DFT results

Crystal & Symmetry & Case & Method & Remark & Result & experiment \\
\hline
Mn$_{3}$Ir$_{4}$Ga & Pmmm, No. 47 & (001)-plane biaxial strain: -2.4% & PBEsol & doubtful & longest distance from Ga to its first shell of neighbours 2.773 Å; strain normal to the (001) plane 2.267 % & - \\
PtNi$_{2}$ & P-3m1, No. 164 & using the CoNi$_{2}$ cell parameters & BEEF-vdW & - & density of states within about 0.2 eV of the Fermi level 1.387 states/eV per atom; mean Fermi velocity 3.174 10⁵ m/s; spin polarisation near the Fermi level -74.99 %; largest spin moment on one atom 0.675 μB & - \\
Hf$_{2}$SnS$_{2}$Se$_{4}$ & P3m1, No. 156 & P = 3 GPa & OFR2 & - & mean electron effective mass 0.42 electron masses & - \\
KVBr6 & F-43m & - & PBEsol & - & volume 32.0 Å³ per atom & - \\
CrSb$_{2}$Se$_{6}$ & R3, No. 146 & - & r2SCAN+rVV10 & - & formation energy -0.26 eV per atom & - \\
CaMgZnSi$_{2}$ & I-4m2, No. 119 & - & PBEsol & - & density of states within about 0.2 eV of the Fermi level 0.355 states/eV per atom; shear modulus (Hill average) 29.66 GPa; Young's modulus (Hill average) 77.15 GPa; elastic constant C11 103.6 GPa; elastic constant C12 37.05 GPa; elastic constant C13 45.33 GPa & - \\
spinel TiS$_{2}$ & - & uniaxial strain ε = -2.4% along [001] & PBEsol+U & - & energy relative to the unstrained cell 2.062 meV/atom; uniaxial stress, positive in tension -1.365 GPa & - \\
TiNbAs & P4/nmm, No. 129 & using the TiNbSb cell parameters & HSE06 & - & density of states within about 0.2 eV of the Fermi level 0.440 states/eV per atom & - \\
Zn$_{4}$Si$_{3}$GeO$_{12}$ & P-1, No. 2 & P = 5 GPa & DSH & - & calculated band gap 6.75 eV & - \\
YCuSe$_{2}$ & C2/m, No. 12 & - & HSE06 & - & transverse speed of sound in a polycrystal 2.217 km/s; elastic Debye temperature 256.6 K & - \\
LiCaLuF$_{6}$ & P3, No. 143 & uniaxial strain ε = +0.8% along [1-100] & PBEsol+D3(BJ) & - & calculated band gap 7.56 eV & - \\
YGeTaO$_{6}$ & P312, No. 149 & -3% biaxial strain parallel to (0001), zero out-of-plane strain & mBJ & doubtful & hole mass (harmonic mean over directions) 2.529 m_e & - \\
Fe3Au8 & C2/m & no spin & r2SCAN+rVV10 & doubtful: the average over energy may be far from the value at the Fermi level itself, and can even change the other way & density of states within about 0.4 eV of the Fermi level 1.499 states/eV per atom & - \\
CoGe$_{2}$ & P4$_{2}$/mnm, No. 136 & (001)-plane biaxial strain: +2% & HSEsol+SOC & - & calculated band gap 0.00 eV & unstrained CoGe2 (phase not stated): band gap 0 eV (metallic, no gap) \\
Cr$_{3}$WTi$_{2}$C$_{6}$ & C2/m, No. 12 & uniaxial strain ε = -3% along [010] & r²SCAN & - & lattice constant a 5.306 Å; lattice constant b 8.846 Å; lattice constant c 5.144 Å; density 7.427 g/cm³; mean distance to the nearest neighbour 2.090 Å; shortest distance from Cr to its first shell of neighbours 2.075 Å & - \\
PtIrNi2Al4 & Amm2 & - & MACE-MPA-0 (machine-learned potential) & - & lowest optical phonon at the zone centre (negative if imaginary) 78.61 cm⁻¹ & - \\
Zr$_{2}$RuCo & R-3m, No. 166 & - & PET-OMat-S (machine-learned potential) & not the ground state & formation energy -0.46 eV per atom & - \\
YTiTaO$_{6}$ & P-31c, No. 163 & - & r²SCAN & - & lattice constant a 5.175 Å; lattice constant c 9.676 Å; density 6.124 g/cm³; mean distance to the nearest neighbour 2.004 Å & - \\
cubic perovskite CaNbO3 & Pm-3m & - & PBEsol+DMFT & - & largest lasting moment of a d shell in the paramagnet 0.148 μB; largest instantaneous moment of a d shell 1.489 μB; mass enhancement of the quasiparticles 1.190 & - \\
Pb$_{7}$Se$_{6}$Te & C2/m, No. 12 & - & PET-OMat-S (machine-learned potential) & - & formation energy -0.54 eV per atom & - \\
PbAuF$_{5}$ & P-1, No. 2 & - & PBE0+SOC & - & volume 22.1 Å³ per atom & - \\
CO$_{2}$ & Pbcn, No. 60 & P = 1.5 GPa & GW (G0W0 from HSE06) & - & calculated band gap 10.89 eV & - \\
UCd$_{2}$P$_{2}$O$_{10}$ & C2/m, No. 12 & - & PBEsol & - & density 5.305 g/cm³; mean distance to the nearest neighbour 1.702 Å; lattice constant a 14.34 Å; lattice constant b 5.964 Å; lattice constant c 5.374 Å; mean distance from the Cd site to its 4 nearest neighbours 2.229 Å & - \\
alpha-Hg & R-3m, No. 166 & - & LDA & - & volume 24.2 Å³ per atom & volume 23.35 Å³/atom (diffraction) \\